compound	symmetry	system	functional	result	experimental value
Re3B	Cmcm	-1.5% isotropic strain within the (001) plane	r²SCAN	average volume per atom 12 Å³ per atom	unstrained Re3B (Cmcm): volume = 12.21 Å³/atom (diffraction)
PbSnBa2O6	P4/mmm	-	PBE	average volume per atom 16 Å³ per atom	-
PdFeMn	Cm	-	PBE	density of states within about 0.4 eV of the Fermi energy 1.242 states/eV per atom; max. atomic spin moment ms 2.767 μ_B	-
Ni3Pd3CoMn	P-4m2	-2% isotropic strain within the (001) plane	r²SCAN	density of states within about 0.2 eV of the Fermi energy 0.669 states/eV per atom; spin polarization ratio near the Fermi energy -59.91 %; max. atomic spin moment ms 3.997 μ_B; strain energy Es 9.217 meV/atom; avg. in-plane stress (+ = tension) -5.930 GPa	-